Computed values

## K4AuCuAsP (space group Cm), at 1 GPa
PBEsol results
mean atomic volume: 26.0 A^3/atom

## Ru-Re compound RuRe3 (space group P2_1/m, monoclinic)
PET-OMat-S (machine-learned potential) results
heat of formation: 0.06 eV atom⁻¹

## chalcopyrite MgSiP2, under uniaxial strain of -4.5% in the [110] direction
r²SCAN results
directional harmonic mean hole mass ⟨1/m_h*⟩⁻¹: 0.450 m0
E_strain: 12.52 meV/atom
applied uniaxial stress (σ > 0 for tension): -4.320 GPa

## Mn-Co compound Mn5Co (space group P-62m, hexagonal)
MACE-MPA-0 (machine-learned potential) results
remark: without LO-TO splitting
highest optical phonon frequency at Γ: 220 1/cm

## naphthalene (C10H8), at a pressure of 0.5 GPa
HSE06+D3(BJ) results
computed smallest direct gap: 4.001 eV
experiment: C10H8 (P21/c) at ambient pressure: band gap 5.0 eV (lower end of the quoted range of measured gaps)

## strontium cadmium nitride SrCd2N2 (space group P-3m1, trigonal)
LAK results
remark: doubtful: so small a gap may close between the k-points
computed band gap E_g: 0.06 eV

## Ti3TaC2Ge2 (space group Pmm2, orthorhombic), under uniaxial strain of -0.8% in the [001] direction
r²SCAN results
lattice parameter along the a axis: 3.055 Å
unit-cell edge length b: 5.764 Å
unit-cell parameter c: 6.463 Å
ρ: 7.206 g/cm³
average nearest-neighbor distance: 2.303 Å
shortest bond length from Ta to its first coordination sphere: 2.233 Å

## ordered HgSe0.5S0.5 (space group P-4m2, tetragonal)
SCAN+rVV10 results
mean atomic volume: 27.1 A^3/atom

## Ag-Co-Ni compound Ag2Co8Ni (space group C2/m, monoclinic), with the lattice vectors of Rh2Co8Ni
r²SCAN results
magnetic moment: 1.41 Bohr magnetons per atom

## SnPt2GeSe2 (space group P2_1, monoclinic), -3% (001) biaxial strain
HSE06 results
computed band gap E_g: 0.82 eV

## Hf-W compound Hf5W4 (space group P-3m1, trigonal)
PBEsol results
mean density of states in a window of roughly ±0.2 eV centred on E_F: 1.198 states/eV per atom

## PbFBr, sheet
LDA results
electron effective mass: 0.42 m0

## Ga2AgS3Br (space group Cm, monoclinic), with the lattice vectors of AgGa2S3I
r²SCAN results
bulk modulus B: 32 GPa

## Ir7RhNi2 (space group P3m1), -1.5% uniaxial strain along [0001]
PBEsol results
mean atomic volume: 13.3 A^3/atom

## Hg3Se2Te (space group P31m)
N12 results
mean atomic volume: 31.5 A^3/atom

## CsPbBr3 (space group P4/mbm), -3% uniaxial strain along [001]
TASK results
directional harmonic mean hole mass ⟨1/m_h*⟩⁻¹: 0.246 m0
experiment: unstrained CsPbBr3 (Pnma): hole mass 0.26 m_e (angle-resolved photoelectron spectroscopy)